DFT results

| crystal | space group | system | theory | volume [Å³ per atom] | measured |
|---|---|---|---|---|---|
| KRuSn2O6 | P4/mmm | - | CHGNet 0.3.0 (machine-learned potential) | 13.3 | - |
| ordered NiGe0.5Si0.5 | Pmm2 | - | PBEsol | 12.1 | - |
| MnP-type PtSi | - | - | r²SCAN | 15.1 | volume = 14.79 Å³/atom (diffraction) |
| Be3ZnO3Se | Pm | +0.75% uniaxial strain along [100] | PBEsol | 10.9 | - |
| Sb2Se3 | C2/m | - | PBE+D3(BJ) | 26.1 | Sb2Se3 (Pnma): volume = 26.92 Å³/atom (diffraction) |
| MnAu | Pm-3m | - | PET-OMat-S (machine-learned potential) | 16.6 | - |
| MgGeO2 | Cmc2_1 | - | SevenNet-l3i5 (machine-learned potential) | 12.4 | - |
| β-Si3N4 | - | -0.5% uniaxial strain along [0001] | non-SCC DFTB (tight binding) | 10.4 | unstrained Si3N4 (P63/m): volume = 10.40 Å³/atom (295 K, diffraction) |